In experiments on Rh2CuSn (Fm-3m), the volume is 14.51 Å³/atom (diffraction). When intermetallic Rh2CuSn [No. 139] is calculated with r2SCAN meta-GGA, the cell volume per atom is 15 Å3/atom.

We ran BEEF-vdW on zirconium aluminum carbide (ZrAlC2) [No. 123] and found that its cell volume per atom is 12 Å3/atom.

In experiments on Cu3Sn (Cmcm), the volume is 14.29 Å³/atom (293 K, diffraction). We ran GGA-PBEsol on intermetallic Cu3Sn [No. 194] and found that its cell volume per atom is 14 Å3/atom.

We ran PET-MAD-S 1.6 (machine-learned potential) on GeSi2 [No. 119] (under biaxial strain of -3% in the (001) plane) and found that its cell volume per atom is 20 Å3/atom.

When cesium copper carbide (CsCuC2) [No. 123] is calculated with MACE-MPA-0 (machine-learned potential), the cell volume per atom is 28 Å3/atom.

When Ga5P4Sb [No. 44] (under biaxial strain of -0.5% in the (100) plane) is calculated with mBEEF, the cell volume per atom is 22 Å3/atom.

When indium manganese tin sulfide (In2MnSnS4) [No. 121] is calculated with r2SCANh, the cell volume per atom is 25 Å3/atom.

When intermetallic Pd10ZnIn [No. 12] is calculated with HSE06 hybrid DFT, the cell volume per atom is 15 Å3/atom.